Simulation summary

HSE06@PBE gives thortveitite-type In2O7Si2 (+2.4% uniaxial deformation along [100]) a calculated band gap of 4.59 eV.
DFT-PBEsol gives a freestanding sheet of ordered InSe0.5S0.5 (ΔL/L_0 = +4% along the in-plane direction orthogonal to a shortest lattice vector, other dimensions clamped) a strain energy of 9.046 meV atom⁻¹ and an in-plane uniaxial stress (+ tensile, − compressive) of 2.120 N/m.
PET-OMat-S (machine-learned potential) predicts that tetragonal O2Zr (+2% uniaxial deformation along [110]) has a V/N of 11.7 Å³ per atom. Measurements on unstrained O2Zr (P42/nmc) find a volume of 11.16 Å³/atom (diffraction).
TPSS predicts that BaSrRu2O6 (Imm2) has an electronic DOS in a window of about ±0.2 eV centered on the Fermi energy of 0.297 states/eV per atom, a DOS spin polarization near E_F of -70.61 % and a largest local magnetic moment (spin contribution) of 1.364 μB.
MACE-MPA-0 (machine-learned potential) gives rhombohedral erbium niobium oxide (ErNbO2) (R-3m) a V/N of 12.3 Å³ per atom.
PET-OMat-S (machine-learned potential) predicts that orthorhombic ordered FeS0.25Te0.75 (Pmm2) (+2% biaxial (100) strain at constant perpendicular cell length) has a strain energy of 1.306 meV atom⁻¹ and an average in-plane normal stress (+ tensile, − compressive) of 0.443 GPa.
DFT-PBEsol gives hexagonal CCrNRu (P63mc) an E_form of 0.09 eV/atom.
PBE+D3(BJ)-ATM predicts that trigonal AsFMgZn (P3m1) has a lowest q = 0 optical phonon frequency ν_opt (minus sign if imaginary) of -115.5 cm^-1.